Simulation summary

Calculations on tetragonal CrAu4 (I4/m, no. 87) with RPBE yield a calculated bandgap of 0.0 eV.
With GGA-PBE, we obtain for trigonal CsInI2 (P-3m1, no. 164) a calculated bandgap of 2.3 eV.
With HSE, we obtain for monoclinic ordered AlAs0.75P0.25 (Pm, no. 6) a calculated bandgap of 0.8 eV.
With HSE, we obtain for a nanosheet of SnPbGe6S3Se5 a calculated bandgap of 1.5 eV.
Calculations on rhombohedral ordered Cd0.5Zn0.5Al1.5Ga0.5O4 (R3m, no. 160) with PBEsol+U yield a calculated bandgap of 2.9 eV.
With PBE0@PBE, we obtain for InAlO3 (Cm) a calculated bandgap of 4.3 eV.
With GGA-PBEsol, we obtain for cubic ordered Mg0.75Zn0.25Te (P-43m, no. 215) a calculated bandgap of 1.7 eV.
With RPBE, we obtain for rhombohedral LuInO3 (R-3, no. 148) a calculated bandgap of 2.4 eV.
With GGA-PBE, we obtain for the (001) surface of monoclinic ZrO2 (P21/c) (7.8 Å film) a calculated bandgap of 3.9 eV. In experiments on bulk ZrO2 (P21/c), the band gap is 5.5 eV.
With GGA-PBE, we obtain for trigonal CaZn2As2(10-11) (P-3m1, no. 164) (9.7 Å slab) a calculated bandgap of 0.8 eV.
With AM05, we obtain for tetragonal RuIrGeSi (P4mm, no. 99) a calculated bandgap of 0.0 eV.
With HSE06@PBE, we obtain for 2H-AlN(10-10) (8.1 Å slab) a calculated bandgap of 3.8 eV. Experiment gives bulk AlN (P63mc) a band gap of 6.02 eV.